Formula, Symmetry, Case, Theory, Remark, Volume per atom [Å^3/atom], experimental value
ordered W₀.₇₅Mo₀.₂₅S₁.₅Se₀.₅, P3m1, -, optB88-vdW, -, 19, -
gold copper oxide AuCu₃O₂, R-3m, at 2.5 gigapascals, PBEsol, -, 13, -
InGa2PBi2, I-4m2, -, SevenNet-0 (machine-learned potential), doubtful: it relaxed to a cell whose proportions differ from the given one's by over 8%, 30, -
ordered Sn₀.₅Ge₀.₂₅Si₀.₂₅, P-4m2, uniaxial strain ∥ [110]: -1%, LAK, -, 29, -
lanthanum bismuth iron oxide LaBi₂FeO₆, R3, at 5 gigapascals, PBEsol, -, 14, -
indium vanadium carbide InVC₂, P3m1, "P3m1 site ordering, fraction of unlike pairs = 40%", PBE, -, 14, -
Li₂O₆SbTa, R-3, -, revTPSS, -, 11, -
Bi₂GeSb₂Te₇, P3m1, -, r2SCAN+rVV10+SOC, -, 33, -
spinel CuRh2S4, Fd-3m, -, LDA, -, 16, volume = 16.76 Å³/atom (diffraction)
SnZnSeTe, P3m1, -, PET-MAD-S 1.6 (machine-learned potential), -, 33, -
Sc-Ta-Pd compound ScTaPd₆, P4/mmm, uniaxial strain ∥ [110]: -3%, PET-OMat-S (machine-learned potential), -, 16, -
AuInCo4Se8, F-43m, -, PBEsol, -, 19, -
Ti-Ta-Ir-Co compound TiTa₂IrCo₈, Cm, "(001) biaxial strain, ε = +2%", PBE, -, 13, -
strontium titanium tin oxide Sr₂TiSnO₆, P4/mmm, at 8 gigapascals, rigid-ion Morse (force field), -, 12, -
ordered Ge₀.₅Sn₀.₂₅Si₀.₂₅O₂, Pm, "(001) biaxial strain, ε = -1%", PBEsol, -, 10, -
Ge₆Si₅Ta, P-4m2, at 2 gigapascals, PBEsol, -, 21, -
lead zirconium selenide PbZrSe₃, P4mm, -, PBE, -, 32, -
ordered Hf₀.₆Ti₀.₄N, R-3m, -, PBE, -, 11, -
Cd2AsCl, R3m, -, r2SCAN+D3(BJ), -, 29, -
yttrium indium nitride Y₂InN₃, P-3m1, uniaxial strain ∥ [0001]: -1%, LDA, -, 13, -
tin platinum selenide Sn₄PtSe₁₀, P-3m1, -, rev-vdW-DF2, -, 25, -
tetragonal perovskite O₃PbTi, -, -, MACE-MPA-0 (machine-learned potential), -, 14, "volume = 12.66 Å³/atom (90 K, diffraction)"
Ga5P2As3, Imm2, +1% uniaxial strain along [010], GFN1-xTB (tight binding), -, 23, -
ordered Mg₀.₅Zn₀.₅O, P-6m2, -, PBE, -, 12, -